Computed values

Calculations on Y6Co4NiPd (space group I4/mmm) (+1.2% uniaxial strain along [100]) with PET-OMat-S (machine-learned potential) yield a lowest optical phonon at the zone centre (negative if imaginary) of 61.57 cm⁻¹.
Calculations on Sr$_{3}$Mg$_{2}$Cu$_{2}$As$_{4}$ (space group #164) with PET-OMat-S (machine-learned potential) yield a bulk modulus of 52 GPa.
Calculations on K$_{2}$AcLaS$_{4}$ (space group #10) with MACE-MPA-0 (machine-learned potential) yield a shear modulus (Hill average) of 20.11 GPa, a Young's modulus (Hill average) of 50.19 GPa, a Poisson's ratio (Hill average) of 0.248, a longitudinal speed of sound in a polycrystal of 3.932 km/s, a transverse speed of sound in a polycrystal of 2.276 km/s and an elastic Debye temperature of 240.5 K.
With Stillinger-Weber (force field), we obtain for Cd4S3Te (space group Cm) (-1% uniaxial strain along [100]) a volume of 26.8 Å³ per atom.
With PET-OMAD-S (machine-learned potential), we obtain for Pb$_{4}$MgS$_{3}$Se$_{2}$ (space group #107) a lowest optical phonon at the zone centre (negative if imaginary) of 20.79 cm⁻¹.
Calculations on B11 TiAg (+3.6% shear strain between [100] and [001]) with PBEsol+DMFT yield a largest lasting moment of a d shell in the paramagnet of 0.078 μB, a largest instantaneous moment of a d shell of 1.672 μB and a mass enhancement of the quasiparticles of 1.133.
Calculations on MgCdS$_{2}$ (space group #115) with r2SCAN yield a highest zone-centre vibration of the computed cell of 339.4 cm⁻¹ and an energy of mixing from MgS and CdS in the F-43m structure of 0.357 meV/atom.
Calculations on Li$_{2}$BaSe$_{2}$ (space group #164) with r2SCAN+rVV10 yield a hole mass (harmonic mean over directions) of 0.585 m_e.
With r2SCAN, we obtain for Sn$_{5}$Ge$_{4}$Si (space group #44) (+0.75% shear strain between [001] and [100]) a density of states within about 0.2 eV of the Fermi level of 0.047 states/eV per atom, an energy relative to the unstrained cell of 0.206 meV/atom and a shear stress of 0.309 GPa.
With r2SCAN0, we obtain for Al$_{4}$PAs$_{3}$ (space group #6) a calculated band gap of 3.26 eV.
Calculations on CsRbCaCl$_{4}$ (space group #107) (+1.2% biaxial strain in the (001) plane) with r2SCAN yield a volume of 35.3 Å³ per atom.
With HSE12, we obtain for Na4CaSb2 (space group R-3m) a calculated smallest direct gap of 1.546 eV.
Calculations on CdHgS$_{2}$ (space group #5) (+2.4% biaxial strain in the (010) plane, other dimensions held) with HSE06 yield a calculated band gap of 1.64 eV.
Calculations on Cs$_{3}$RbAs$_{4}$H$_{4}$ (space group #1) (at 3 GPa) with HSE06 yield a volume of 23.9 Å³ per atom.
With PBEsol, we obtain for TiWPtAl$_{3}$ (space group #38) (-1% uniaxial strain along [010]) a volume of 14.9 Å³ per atom.
Calculations on Ca2LaNbO6 (space group C2/m) with SevenNet-0 (machine-learned potential) yield a bulk modulus of 121 GPa.
With LDA, we obtain for TaCrSiC$_{3}$ (space group #156) (remark: doubtful: it includes the strain energy of another functional's geometry) an energy of formation of 0.25 eV per atom.
As measured, BaAl2S4 (cubic, Pa-3) has a band gap of 4.1 eV. With HSE06, we obtain for BaAl2S4 (space group I422) a calculated smallest direct gap of 4.953 eV.
Calculations on Sc4Rh4Te3S (space group P-43m) with r2SCAN yield a mean electron mass of 0.16 electron masses.
With HSE06, we obtain for SnSi3 (space group P-3m1) a calculated smallest direct gap of 0.562 eV.
In experiments on unstrained LiO (P63/mmc), the optical gap is 3.0 eV (powder, 295 K, UV/Vis diffuse reflectance). With HSE06, we obtain for lithium peroxide (LiO) (space group #136) (-3% biaxial strain in the (001) plane, other dimensions held) a calculated band gap of 5.57 eV.
With HSE06+D3(BJ), we obtain for Nb$_{2}$S (space group #129) a volume of 15.8 Å³ per atom.
With PBEsol, we obtain for hcp silver (-2% biaxial strain in the (11-20) plane) a lowest optical phonon at the zone centre (negative if imaginary) of 70.23 cm⁻¹.
With r2SCAN, we obtain for Sn$_{4}$GeSe$_{5}$ (space group #79) (remark: without LO-TO splitting) a top optical phonon of 166 cm⁻¹.